First-principles data

crystal, space group, theory, volume [A^3/atom], experiment
WSnSi₂O₈, I4̄m2, DFT-PBE, 11, -
Hf3C2N, I4/mmm, MACE-MPA-0 (machine-learned potential), 12, -
NaLi2Cu3Cl6, P31m, PBE+U, 22, -
In₂AlAs₂Sb, Imm2, DFT-PBEsol, 28, -
petedunnite (CaZnSi₂O₆), -, DFT-PBEsol, 11, volume 11.18 Å³/atom (diffraction)
pyrite-type PdSe₂, -, PET-OMat-S (machine-learned potential), 21, PdSe2 (Pbca): volume 21.20 Å³/atom (diffraction)
CdZnP₂S₆, C2, rev-vdW-DF2, 21, -
Na2MgPb, P63/mmc, DFT (LDA), 27, "volume 28.75 Å³/atom (293 K, diffraction)"